Simulation summary

CdO [R3m] | MACE-MPA-0 (machine-learned potential) (remark: without LO-TO splitting) | highest optical phonon frequency at Γ: 432 cm⁻¹; vs measured: CdO (rocksalt, Fm-3m): highest zone-centre phonon = 262 cm⁻¹ (infrared measurements)
ordered Rb0.5K2.5P [P3m1], -1.5% (0001) biaxial strain | PET-OMat-S+D3(BJ) (machine-learned potential) (remark: without LO-TO splitting) | highest optical phonon frequency at Γ: 183 cm⁻¹
Ca2La4Sn2PN [I4/mmm] | SevenNet-l3i5 (machine-learned potential) (remark: without LO-TO splitting) | highest optical phonon frequency at Γ: 377 cm⁻¹
rhombohedral BaBiO3, +0.75% (11-20) biaxial strain | PET-MAD-S 1.6 (machine-learned potential) (remark: doubtful: the cells may differ in a second way, such as a distortion that only some of them made, so their differences needn't come from the stated change; without LO-TO splitting) | highest optical phonon frequency at Γ: 530 cm⁻¹; vs measured: unstrained BaBiO3 (monoclinic distorted perovskite, C2/m): highest zone-centre phonon = 570 cm⁻¹ (Raman scattering)